ordered Ga0.5Al0.5N (space group P4/mmm), [001] axis strained by -3%, remaining dimensions unchanged | DFT (PBEsol) | lowest optical phonon at the zone centre (negative if imaginary): 224.2 cm⁻¹
HfZr2C3 (space group P-3m1), cell parameters taken from HfTa2C3 | AM05 | density of states within about 0.2 eV of the Fermi level: 0.137 states/eV per atom
LiIS3 (space group P6_3) | SevenNet-0 (machine-learned potential) | formation energy: -0.07 eV/atom
WC-type ZrTe | DFT (PBEsol) | lowest optical phonon at the zone centre (negative if imaginary): 207.8 cm⁻¹
Hf2VN3 (space group P-3m1), cell parameters taken from Hf2ZrN3 | DFT (PBEsol) | mean distance to the nearest neighbour: 2.242 Å | mean distance from the V site to its 6 nearest neighbours: 2.212 Å
beta-SiC, (001)-plane biaxial strain: -3.6% | GFN1-xTB (tight binding) | volume: 10.8 Å³/atom [expt.: unstrained SiC (F-43m): volume = 10.35 Å³/atom (diffraction)]
RhPtAgAl3 (space group P4mm) | PW91 | density of states within about 0.2 eV of the Fermi level: 0.351 states/eV per atom
GaSb, pressure: 4 GPa | DFT (PBEsol) | lattice constant a: 5.977 Å | density: 5.957 g/cm³ | mean distance to the nearest neighbour: 2.588 Å | shortest distance from Ga to its first shell of neighbours: 2.588 Å | longest distance from Ga to its first shell of neighbours: 2.588 Å | change in volume: -6.281 % [expt.: GaSb (zincblende, F-43m) at ambient pressure: a = 6.1 Å (298 K), density = 5.6 g/cm³ (300 K)]